Experimentally, unstrained PbS0.5Se0.5 (alloy, Fm-3m) has a band gap of 0.33 eV (300 K). According to HSE12s, Pb2SSe (C2/m) ((001) in-plane biaxial strain of -3%) (remark: doubtful: the gap is so narrow that the bands may be crossed or inverted) has a calculated smallest direct gap of 0.461 eV. According to MN15, MgAl2GeN4 (I-42m) (+3% biaxial strain parallel to (100), zero out-of-plane strain) has a calculated smallest direct gap of 5.891 eV. According to r2SCAN meta-GGA, MgZn4SSe4 (I-4m2) (+2% uniaxial strain along [001], other dimensions held) has a calculated smallest direct gap of 2.108 eV. According to HSE06 hybrid DFT, Al2NP (R3m) has a calculated smallest direct gap of 0.328 eV and a hole mass (harmonic mean over directions) of 0.355 m_e. According to DD-r2SCANH, Rb2HfF6 (rubidium hexafluorohafnate) (P-3m1) has a calculated smallest direct gap of 13.11 eV. According to GW (G₀W₀@HSE06), Cu2InScO4 (C2/m) (on the lattice of Cu2InAlO4) has a calculated smallest direct gap of 3.522 eV. At the PBE0-1/3 level, Sc2InYN4 (P2/m) shows a calculated smallest direct gap of 3.180 eV. Experimentally, unstrained ZrTiO4 (alloy, Pbcn) has a band gap of 3.65 eV (diffuse reflectance at room temperature). According to DFT-LDA, ZrTiO4 (zirconium titanate) (C2) ((001) in-plane biaxial strain of +3%) has a calculated smallest direct gap of 3.223 eV. According to DD-RSH-CAM, K2NaH2F (Cm) ((001) in-plane biaxial strain of -2.4%) has a calculated smallest direct gap of 6.849 eV. At the GW (G₀W₀@HSE06) level, Sn3SeS5 (P3m1) (+1.5% biaxial strain parallel to (0001), zero out-of-plane strain) shows a calculated smallest direct gap of 2.354 eV. At the r2SCAN+D3(BJ) level, Zn3AsBr3 (Pm) shows a calculated smallest direct gap of 1.665 eV. According to DD-r2SCANH, RbCaSbI6 (P312) ((0001) in-plane biaxial strain of -0.75%) has a calculated smallest direct gap of 4.178 eV. At the HSE06 hybrid DFT level, CdZn3S3Te (Cm) (+3% uniaxial strain along [100]) shows a calculated smallest direct gap of 1.084 eV, an energy relative to the unstrained cell of 4.462 meV/atom and a uniaxial stress, positive in tension of 2.053 GPa. According to PBEsol+U, Rb2SnZn2Te4 (C2/m) has a calculated smallest direct gap of 0.852 eV. At the HSE06 hybrid DFT level, RbCd4P2Sb (R-3m) shows a calculated smallest direct gap of 0.287 eV. At the DD-r2SCANH level, PdTeO3 (P2_1/m) ((001) in-plane biaxial strain of -0.5%) shows a calculated smallest direct gap of 2.605 eV. At the HSE06 hybrid DFT level, Al7P2As3Sb2 (R3m) shows a calculated smallest direct gap of 1.331 eV. According to HSE06 hybrid DFT, Li4RaSb2 (R-3m) ((0001) in-plane biaxial strain of +1%) has a calculated smallest direct gap of 1.620 eV, an energy relative to the unstrained cell of 1.255 meV/atom and a mean in-plane stress, positive in tension of 0.771 GPa. According to HSE06 hybrid DFT, MgCu2SnSSe3 (Cm) has a calculated smallest direct gap of 1.149 eV and a hole mass (harmonic mean over directions) of 0.366 m_e. At the HSE06 hybrid DFT level, BeZnO2 (I-42d) ((100) in-plane biaxial strain of +1%) shows a calculated smallest direct gap of 4.559 eV. Measurements on GaTe0.5Se0.5 (alloy, monoclinic, C2/m) find a band gap of 1.8 eV (nanostructure, photoluminescence). According to HSE03, Ga2TeSe (R3m) has a calculated smallest direct gap of 1.195 eV. At the DFT (PBEsol) level, LaSi2NbO8 (I-4m2) shows a calculated smallest direct gap of 2.459 eV. According to HSE06 hybrid DFT, CaWO4 (I41/amd) has a calculated smallest direct gap of 5.928 eV. At the RS-DDH level, Mg2HfO4 (C2/m) shows a calculated smallest direct gap of 6.647 eV.